Calculated properties

1. D03 Fe3Al: PBE enthalpy of formation -0.20 eV per atom [observed: formation enthalpy -78 kJ/mol (assessed experimental data)]
2. CuScO2 (P6_3/mmc), keeping the CuGaO2 lattice: PET-OMat-S (machine-learned potential) (remark: without LO-TO splitting) highest phonon wavenumber at q = 0 (without LO–TO splitting) 800 1/cm
3. AlTaO4 (C2/m), (001) biaxial strain, ε = -3.6%: PBE (remark: doubtful) direction-averaged hole mass m_h (harmonic mean) 2.608 mₑ
4. Sr2TiRuO6 (I4/m): vdW-DF volume per atom 12.7 Å3/atom
5. NbPt3S4Se4 (P2/m): rev-vdW-DF2 (remark: doubtful: it includes the strain energy of another functional's geometry) enthalpy of formation -0.46 eV per atom
6. Cd2ZnTe3 (I-4m2), (001) biaxial strain, ε = -3%: PBE mean in-plane normal stress in the tension-positive convention -1.473 GPa
7. CrZr4NbN6 (P-3m1), keeping the CrTi4NbN6 lattice: HSEsol total magnetic moment per atom 0.18 Bohr magnetons per atom
8. Pt3Ni3As2 (P-4m2): RPBE volume per atom 14.3 Å3/atom
9. Sc5In2N7 (I4/mmm): PET-OMat-S (machine-learned potential) Voigt–Reuss–Hill shear modulus 123.5 GPa, VRH-averaged elastic modulus E 301.9 GPa, C11 375.3 GPa, C12 66.83 GPa, C13 113.0 GPa, C33 298.2 GPa
10. La2PbHfO6 (R-3), pressurized to 3 GPa: PBEsol+SOC direction-averaged hole mass m_h (harmonic mean) 0.857 mₑ
11. InLiO (P4/mmm): PBEsol N(E) within ~0.2 eV of E_F 0.154 states/eV per atom, Fermi velocity averaged over the Fermi surface 7.377 10⁵ m/s
12. ordered In0.75Al0.125Ga0.125S (Amm2), (010) biaxial strain, ε = -2.4%: GLLB-SC calculated band gap 1.38 eV
13. VTa2NbS8 (Pmmm): RPBE total magnetic moment per atom 0.13 Bohr magnetons per atom
14. 3C-SiC (F-43m), -2.4% [001] uniaxial strain: EDIP (force field) lowest zone-center optical phonon frequency (negative if imaginary) 1078 1/cm
15. Ba3LaCrO6 (R-3c): PBE+U volume per atom 17.1 Å3/atom
16. PtPdSi2 (Pmn2_1), (001) biaxial strain, ε = +0.8%: LDA cell length a 3.555 Å, unit-cell parameter b 5.586 Å, lattice parameter c 5.909 Å, theoretical density 10.12 g/cm3, average nearest-neighbor distance ⟨d_NN⟩ 2.419 Å, shortest center-to-vertex distance in the Pt coordination polyhedron 2.426 Å
17. Pt3Fe (P4/mmm): r²SCAN (remark: doubtful: it includes the strain energy of another functional's geometry) enthalpy of formation -0.30 eV per atom [observed: Pt3Fe (Pm-3m): formation enthalpy -82.78 kJ/mol (high-temperature direct synthesis calorimetry)]
18. PbGe (F-43m): PBE volume per atom 33.2 Å3/atom
19. InGa2Al3N6 (P3m1), -1.6% biaxial strain in the (11-20) plane: MACE-MPA-0 (machine-learned potential) E_strain 6.204 meV atom⁻¹, mean in-plane normal stress in the tension-positive convention -5.249 GPa
20. ordered Hf0.5Zr0.5Sn0.5Si0.5O4 (Pmmm): AM05 direction-averaged hole mass m_h (harmonic mean) 2.288 mₑ
21. B20 CoGe (P2_13): PBE lowest zone-center optical phonon frequency (negative if imaginary) 133.7 1/cm
22. CoFe (Pm-3m): PBEsol N(E) within ~0.2 eV of E_F 0.753 states/eV per atom, Fermi velocity averaged over the Fermi surface 3.319 10⁵ m/s, degree of spin polarisation around E_F -64.68 %, Voigt–Reuss–Hill shear modulus 99.10 GPa, VRH-averaged elastic modulus E 258.0 GPa, C11 292.1 GPa
23. Ni3Ag3Sn2 (Pm): WC enthalpy of formation 0.04 eV per atom
24. Pb4C3Ge (P-4m2), (001) biaxial strain, ε = -1%: r²SCAN (remark: doubtful) E_strain 1.515 meV atom⁻¹